DFT results

crystal, symmetry, functional, cell volume per atom [Å3/atom], experiment
YAuO (yttrium gold oxide), #129, r²SCAN, 18, -
Ba₂Pd₄Ge₃Sb, #115, r²SCAN, 22, -
RbBiZnF₆ (rubidium bismuth zinc fluoride), #163, r²SCAN, 19, -
intermetallic Mn₃RhAl₄, #10, r²SCAN, 14, -
Na4TaN3, Ibca, r²SCAN, 15, -
C₆H₂N₁₀O₁₀, #14, r²SCAN+rVV10, 11, "volume 11.84 Å³/atom (150 K, diffraction)"
intermetallic Y₃Ir₂Au, #123, r²SCAN, 21, -
ordered FeTe₁.₅S₀.₅, #6, r²SCAN, 23, -
CuGaRhO₄ (copper gallium rhodium oxide), #91, r²SCAN+U, 11, -
Ba₆AgAu₂N (barium silver gold nitride), #146, r²SCAN, 40, -
intermetallic CaAg₅Ga₇, #44, r²SCAN, 18, -
BaPdThSe₃ (barium palladium thorium selenide), #63, r²SCAN+rVV10, 27, -
CaCuO₂ (calcium copper oxide), #14, r²SCAN, 12, -
intermetallic Sc₄RhGa₃, #25, r²SCAN, 19, -
KPuO₄ (potassium plutonium oxide), #15, r²SCAN+U, 16, -
KYGa₂I₆ (potassium yttrium gallium iodide), #146, r²SCAN+rVV10, 41, -